Formula	Symmetry	Case	Method	Remark	Result	measured
Sn2CdZnO4	Pm	-	DFT-LDA	doubtful	hole effective mass (harmonic mean over directions) 1.764 m_0	-
HT-clinoenstatite MgSiO3	-	-	PET-MAD-S 1.6 (machine-learned potential)	-	volume 10.8 A^3/atom	MgSiO3 (Pbca): volume = 10.41 Å³/atom (diffraction)
Mg3ZnS4	#187	-	DFT (PBEsol)	-	formation energy from the elements -1.20 eV per atom	-
Pb5S2SeTe2	#160	-	DFT (PBEsol)	-	electron band mass 0.66 m_0	-
ZrSiC2	#160	-	HSE06@PBE	-	calculated band-gap energy 1.79 eV	-
ZrMnAs	Pnma	-	DFT (PBE)	-	volume 16.1 A^3/atom	-
CuAsBr4	#12	under 1 GPa	PBE+D3	-	volume 25.4 A^3/atom	-
MoGe	P213	+2% biaxial strain in the (001) plane, other dimensions held	DFT (PBE)	-	density of states N(E) averaged over approximately E_F ± 0.2 eV 0.796 states/eV per atom; strain energy per atom 16.40 meV atom⁻¹; mean biaxial stress (tension positive) 8.059 GPa	-
TiTaSi2	P4/mmm	-	r2SCAN meta-GGA	-	volume 16.7 A^3/atom	-
hcp Li	-	(11-20) biaxial strain, ε = +2.4%	AM05	-	calculated band-gap energy 0.00 eV	unstrained Li (bcc, Im-3m): band gap = 0 eV (a metal, no gap)
BaSrNb2O6	#123	-	DFT (PBE)	-	volume 13.7 A^3/atom	-
Mg3CdZn4O8	Pm	+1% uniaxial strain along [001]	PBE+D4	-	electron band mass 0.20 m_0	-